DFT results

## Pb3SeTe2 [I4/mmm]
HSEsol results
calculated minimum direct band gap: 0.789 eV
median ħω of optical transitions: 2.485 eV

## AgF3Na2 [P-3m1]
PBEsol0 results
calculated minimum direct band gap: 4.604 eV

## CeIr3 [R-3m], -0.8% uniaxial strain along [11-20]
r2SCAN results
average volume per atom: 17.8 A^3/atom
experiment: unstrained CeIr3 (R-3m): volume = 17.65 Å³/atom (diffraction)

## Al3Cu7 [Cm]
BEEF-vdW results
density of states within about 0.2 eV of the Fermi energy: 0.218 states/eV per atom

## Cs2MgSnS4 [I-42m]
r2SCAN results
C33: 97.15 GPa
C44: 9.78 GPa
ν (Hill average): 0.269
aggregate compressional wave velocity VP: 3.365 km s⁻¹
transverse sound velocity vt of the polycrystalline aggregate: 1.891 km s⁻¹
θD from the mean sound velocity: 201.0 K

## SrC4O4 [I41/amd]
HSE06 results
calculated energy band gap: 5.62 eV

## ordered CdSe0.5Te0.5 [P4/nmm]
r2SCAN results
calculated energy band gap: 0.00 eV

## La2Ni2O5 [C2/c], at 6 GPa
TM results
calculated energy band gap: 0.00 eV

## Lu2Hf2O7 (lutetium hafnate) [C2/m]
r2SCAN results
lattice constant a: 6.794 Å
b: 9.331 Å
c: 5.502 Å
mass density: 7.919 g/cm3
average nearest-neighbour interatomic distance: 1.999 Å
lattice angle β of the conventional cell: 100.0 degrees
experiment: Lu2Hf2O7 (disordered fluorite, Fm-3m): density = 9.4 g/cm³ (approximate value)

## MgPd6In [P4/mmm]
r2SCAN results
bulk modulus: 151 GPa

## MoS2Se2Te2W2 [P3m1], +3% biaxial strain in the (0001) plane
r²SCAN+D3(BJ) results
lattice strain Δd/d0 of the (0001) planes: -1.128 %

## Ba4Sr3MgGe4 [Pm], +1.5% biaxial strain in the (001) plane
HSE06 results
average volume per atom: 35.2 A^3/atom